Computed values

orthorhombic La3InTe2 (Immm, No. 71) by r2SCAN → magnetic moment per atom 0.00 Bohr magnetons per atom
rhombohedral Y2Nb2C3 (R-3m, No. 166) by r2SCAN → magnetic moment per atom 0.00 Bohr magnetons per atom
Sr5Cr5O14 (R-3m) by r2SCAN → magnetic moment per atom 0.00 Bohr magnetons per atom
cubic DyCu4Ag (F-43m, No. 216) by r2SCAN (remark: 4f moments left out) → magnetic moment per atom 0.00 Bohr magnetons per atom; vs measured: saturation moment per atom = 1.47 μB (AuBe5 type, polycrystal, 4.2 K, extrapolated to infinite field, Faraday magnetization)
cubic Fe3Sn (Pm-3m, No. 221) by r2SCAN → magnetic moment per atom 1.98 Bohr magnetons per atom; vs measured: Fe3Sn (P63/mmc): saturation moment per atom = 1.7 μB (single crystal, 2 K, SQUID magnetometry)
tetragonal AgCu7P8N16 (I-4, No. 82) by B3LYP → magnetic moment per atom 0.00 Bohr magnetons per atom
monoclinic Pb8Ti15GeO48 (Cm, No. 8) by B3LYP → magnetic moment per atom 0.00 Bohr magnetons per atom
triclinic Cu16InGa15Te16S16 (P1, No. 1) by HSEsol → magnetic moment per atom 0.00 Bohr magnetons per atom
orthorhombic Mo2Cr (Cmcm, No. 63) by r2SCAN → magnetic moment per atom 0.00 Bohr magnetons per atom
tetragonal Cu3SiO4 (I-42m, No. 121) by r2SCAN+U → magnetic moment per atom 0.00 Bohr magnetons per atom
alumotantite (aluminium tantalate) by HSE06 → magnetic moment per atom 0.00 Bohr magnetons per atom
GdSbI6 (R3) by r2SCAN+rVV10 (remark: the magnetic order is undecided) → magnetic moment per atom 0.88 Bohr magnetons per atom
monoclinic Ba(SCN)2 (barium thiocyanate) (C2/c, No. 15) by HSE06 → magnetic moment per atom 0.00 Bohr magnetons per atom
β-cristobalite silicon dioxide (Fd-3m, No. 227) by r2SCAN → magnetic moment per atom 0.00 Bohr magnetons per atom
DyFe2Al (P-3m1) by r2SCAN (remark: 4f moments left out) → magnetic moment per atom 1.07 Bohr magnetons per atom
Ca16NiSi7O32 (Cm) by r2SCAN (remark: the magnetic order is undecided) → magnetic moment per atom 0.07 Bohr magnetons per atom
monoclinic RbAuS3 (C2/c, No. 15) by r2SCAN → magnetic moment per atom 0.00 Bohr magnetons per atom
tetragonal Pm4HgSe3 (I4/mmm, No. 139) by r2SCAN (remark: 4f moments left out) → magnetic moment per atom 0.00 Bohr magnetons per atom
CuSn2Sb3 (Cm) by r2SCAN+rVV10 → magnetic moment per atom 0.00 Bohr magnetons per atom
orthorhombic Sr3AlSb3 (Cmce, No. 64) by r2SCAN → magnetic moment per atom 0.00 Bohr magnetons per atom
tetragonal ScAg4 (I4/m, No. 87) by r2SCAN → magnetic moment per atom 0.00 Bohr magnetons per atom
orthorhombic Ti11Co4Ga9 (Cmmm, No. 65) by r2SCAN (remark: the magnetic order is undecided) → magnetic moment per atom 0.06 Bohr magnetons per atom
Ni6SnSb (Pmm2) by r2SCAN → magnetic moment per atom 0.00 Bohr magnetons per atom
orthorhombic PtGeS (Pca21, No. 29) by HSE06 → magnetic moment per atom 0.00 Bohr magnetons per atom